Simulation summary

With TPSS, we obtain for the Pt-Ni-Al compound PtNiAl3 (P3m1, trigonal) a DOS within ~0.2 eV of E_F of 0.216 states/eV per atom.
Calculations on K2Zn3N2Te (P6/mmm, hexagonal) with HSE06 yield a calculated minimum direct band gap of 1.804 eV.
With MACE-MPA-0 (machine-learned potential), we obtain for In4P3N (P-43m) (+1.6% biaxial strain in the (001) plane) an E_strained − E_unstrained of 3.377 meV per atom and an average of the two in-plane principal stresses (tension taken as positive) of 1.420 GPa.
With PBEsol, we obtain for ReWMo2O12 (rhenium tungsten molybdenum oxide) (I4mm, tetragonal) (+1.2% strain applied along the [001] axis) a mean strain normal to the load axis of -0.226 %.
Calculations on ScTaO4 (scandium tantalum oxide) (P-4m2, tetragonal) with PBE yield a unit-cell parameter a of 3.514 Å, a c lattice constant of 5.247 Å, a volumetric mass density of 7.428 g/cc, an average nearest-neighbour interatomic distance of 2.019 Å and a minimum pair distance r_min around Ta sites of 1.979 Å.
Calculations on the Ti-Li compound TiLi (P4/nmm, tetragonal) with r2SCAN yield a volume of 18.6 A^3/atom.
With MACE-MPA-0+D3(BJ) (machine-learned potential), we obtain for AlPS4 (I222, orthorhombic) ((001) in-plane biaxial strain of +2.4%) (remark: doubtful: it relaxed to a cell whose proportions differ from the given one's by over 8%) a lowest ω_opt(Γ) (< 0 if imaginary) of 63.06 cm^-1.
With TPSS, we obtain for the Ag-Cu-In-Sn compound Ag4CuInSn2 (Pm, monoclinic) a DOS within ~0.2 eV of E_F of 0.301 states/eV per atom.
Calculations on HfGeSi2O8 (Pm, monoclinic) with optB86b-vdW yield an electron band mass of 0.60 m_0.
Calculations on InCuGa2O4 (indium copper gallium oxide) (P-6m2, hexagonal) with MACE-MPA-0+D3(BJ) (machine-learned potential) yield a VRH shear modulus G of 61.68 GPa, a Hill-averaged Young's modulus of 161.9 GPa, an elastic stiffness coefficient c11 of 242.5 GPa, an elastic stiffness coefficient c12 of 97.58 GPa, an elastic stiffness coefficient c13 of 66.44 GPa and an elastic stiffness coefficient c33 of 357.1 GPa.
With PBEsol, we obtain for MnSbS2Br (C2/m, monoclinic) (moments aligned ferromagnetically) a net magnetic moment μ of 1.00 μ_B/atom.
Calculations on beta1-NiZn (P4/mmm) with LDA yield a DOS within ~0.2 eV of E_F of 0.284 states/eV per atom and a Fermi velocity averaged over the Fermi surface of 7.682 10⁵ m/s.
With PBEsol, we obtain for the W-Ru compound W3Ru (P2/m, monoclinic) ([010], [100] shear strain component = +3.6%) a calculated energy band gap of 0.00 eV.
Calculations on the Co-Pt-Ni compound Co2PtNi2 (R3m, rhombohedral) with SevenNet-l3i5 (machine-learned potential) yield an incompressibility of 160 GPa.
With SevenNet-0 (machine-learned potential), we obtain for the Ag-Al compound AgAl (P-6m2, hexagonal) (+0.8% strain applied along the [0001] axis) an E_strained − E_unstrained of 0.268 meV per atom and a uniaxial stress (tension positive) of 0.627 GPa.
Calculations on a 2D slab of GeBiSbS4 with LDA (remark: doubtful) yield a vacuum work function of 6.26 eV.
With HSE06@PBE, we obtain for corundum-type In2O3 ((11-20)-plane biaxial strain: +2%, cell clamped out of plane) a calculated energy band gap of 2.37 eV. When unstrained In2O3 (rhombohedral (corundum-type), from the matched diffraction card and hexagonal indexing, R-3c) is measured, the optical gap is 3.08 eV (powder, UV-visible absorption).
With PBE, we obtain for the Li-Ca-Hg-Cd compound Li2Ca4HgCd (R-3m, rhombohedral) (remark: without LO-TO splitting) a highest phonon wavenumber at q = 0 (without LO–TO splitting) of 267 cm^-1.
Calculations on the Au-Ag-Mg compound AuAgMg2 (Fm-3m, cubic) with PBE yield a volume of 18.2 A^3/atom.
Calculations on the Mg-In compound MgIn (P4/mmm, tetragonal) ((110) in-plane biaxial strain of +1%) with PET-OMat-S (machine-learned potential) (remark: doubtful: it relaxed to a cell whose proportions differ from the given one's by over 8%) yield an E_strained − E_unstrained of 0.645 meV per atom and an average of the two in-plane principal stresses (tension taken as positive) of 0.458 GPa.
Calculations on ε-FeSi (P213, cubic) (-1.5% strain applied along the [111] axis) with SevenNet-0 (machine-learned potential) yield an E_strained − E_unstrained of 1.422 meV per atom and a uniaxial stress (tension positive) of -2.772 GPa.
With PBEsol, we obtain for the Ir-Co-Pt compound IrCo2Pt (I-4m2, tetragonal) a DOS within ~0.2 eV of E_F of 1.492 states/eV per atom, a Fermi velocity averaged over the Fermi surface of 2.752 10⁵ m/s, a near-E_F spin polarization of -4.05 % and a highest spin moment of any atom of 1.398 Bohr magnetons.
Calculations on Ag2GeO3 (Cmc21) with PBE (remark: doubtful) yield a DOS within ~0.4 eV of E_F of 0.074 states/eV per atom.
Calculations on BaCdAsF (P4/nmm, tetragonal) with GW (G0W0@PBE) yield a calculated minimum direct band gap of 1.575 eV.